{"compound": "MoPt5Cu4", "space_group": "P4/mmm, tetragonal", "system": "ε_biax = +1% in the (001) plane", "method": "DFT-r2SCAN", "average volume per atom [A^3/atom]": 14}
{"compound": "H-type La2Si2O7", "method": "MACE-MPA-0 (machine-learned potential)", "average volume per atom [A^3/atom]": 14, "experimental value": "volume = 13.17 Å³/atom (diffraction)"}
{"compound": "La4AsSe7", "space_group": "P-4m2, tetragonal", "method": "SG4", "average volume per atom [A^3/atom]": 24}
{"compound": "NbO", "space_group": "P-6m2, hexagonal", "method": "SCAN", "average volume per atom [A^3/atom]": 11, "experimental value": "NbO (Pm-3m): volume = 12.44 Å³/atom (diffraction)"}
{"compound": "V2Ni3", "space_group": "Cmcm, orthorhombic", "method": "DFT-HSE06", "remark": "doubtful", "average volume per atom [A^3/atom]": 12}
{"compound": "Y3Ga3In2N8", "space_group": "P2/m, monoclinic", "method": "DFT-r2SCAN", "average volume per atom [A^3/atom]": 13}
{"compound": "W3MoS8", "space_group": "P-6m2, hexagonal", "method": "rev-vdW-DF2", "average volume per atom [A^3/atom]": 18}
{"compound": "BAl3Sb2As2", "space_group": "Cmm2, orthorhombic", "method": "vdW-DF-cx", "average volume per atom [A^3/atom]": 24}
{"compound": "Ti2Co2Al", "space_group": "Immm, orthorhombic", "method": "SevenNet-0 (machine-learned potential)", "average volume per atom [A^3/atom]": 14}
{"compound": "Ca3Au2Mg2Sb4", "space_group": "P-3m1, trigonal", "method": "DFT-PBEsol", "average volume per atom [A^3/atom]": 26}
{"compound": "NpFe2", "space_group": "Fd-3m, cubic", "method": "DFT-r2SCAN", "remark": "doubtful: the run may have ended in a false, metastable or unconverged electronic or spin state", "average volume per atom [A^3/atom]": 15, "experimental value": "volume = 15.19 Å³/atom (diffraction)"}
{"compound": "In5Ga3Te4Se4", "space_group": "P3m1, trigonal", "system": "ε_biax = -1.5% in the (0001) plane", "method": "rev-vdW-DF2", "average volume per atom [A^3/atom]": 30}
{"compound": "W2CoRh", "space_group": "P1, triclinic", "method": "PET-OMat-S (machine-learned potential)", "average volume per atom [A^3/atom]": 14}
{"compound": "BaSr3O4", "space_group": "Pm-3m, cubic", "method": "SevenNet-0 (machine-learned potential)", "average volume per atom [A^3/atom]": 19}
{"compound": "Sb2PTe3", "space_group": "Cm, monoclinic", "system": "under uniaxial strain of -0.5% in the [001] direction", "method": "r2SCAN+D3(BJ)", "average volume per atom [A^3/atom]": 30}
{"compound": "SrAuSn3", "space_group": "I4mm, tetragonal", "method": "PET-OMat-S (machine-learned potential)", "average volume per atom [A^3/atom]": 29}
{"compound": "Ta5WRu6", "space_group": "Immm, orthorhombic", "method": "HSEsol", "average volume per atom [A^3/atom]": 15}
{"compound": "Hf3Ge2", "space_group": "P4/mbm, tetragonal", "method": "DFT-PBEsol", "average volume per atom [A^3/atom]": 18}
{"compound": "Li2MgI4", "space_group": "Cmmm, orthorhombic", "method": "DFT-HSE06", "average volume per atom [A^3/atom]": 31}
{"compound": "Na2PbHfSe4", "space_group": "P2/m, monoclinic", "method": "SCAN+rVV10", "average volume per atom [A^3/atom]": 25}
{"compound": "body-centered cubic Pb", "method": "PET-MAD-S 1.6 (machine-learned potential)", "average volume per atom [A^3/atom]": 31, "experimental value": "Pb (Fm-3m): volume = 30.33 Å³/atom (diffraction)"}
{"compound": "In2S2Te", "space_group": "Immm, orthorhombic", "method": "DFT-PBEsol", "average volume per atom [A^3/atom]": 27}
{"compound": "C2H6Cl5TaSe", "space_group": "Cmc2_1, orthorhombic", "method": "SevenNet-0+D3(BJ) (machine-learned potential)", "average volume per atom [A^3/atom]": 17}
{"compound": "PtAl4Pb", "space_group": "P4/mmm, tetragonal", "method": "DFT-r2SCAN", "average volume per atom [A^3/atom]": 20}
{"compound": "PbSbNO2", "space_group": "P4/mmm, tetragonal", "method": "rSCAN", "average volume per atom [A^3/atom]": 13}
{"compound": "LaInS2", "space_group": "R-3m", "system": "-1.5% biaxial strain in the (0001) plane", "method": "PET-OMat-S (machine-learned potential)", "average volume per atom [A^3/atom]": 29}
{"compound": "Pd2PtCo5", "space_group": "Cmmm", "method": "EAM (force field)", "average volume per atom [A^3/atom]": 13}
{"compound": "Zr2PdSi2", "space_group": "Immm, orthorhombic", "method": "DFT-PBEsol", "average volume per atom [A^3/atom]": 17}
{"compound": "PbHg4S5", "space_group": "P3m1, trigonal", "method": "DFT-r2SCAN", "average volume per atom [A^3/atom]": 28}
{"compound": "Sc4C3", "space_group": "I-43d", "system": "+1.5% biaxial strain in the (001) plane", "method": "PET-OMat-S+D3(BJ) (machine-learned potential)", "average volume per atom [A^3/atom]": 13}
{"compound": "ScMnPd2", "space_group": "P4/mmm, tetragonal", "method": "DFT-r2SCAN", "average volume per atom [A^3/atom]": 16}
{"compound": "K2AgMnBr6", "space_group": "C2/m", "system": "spins alternating (001) planes", "method": "DFT-r2SCAN", "average volume per atom [A^3/atom]": 30}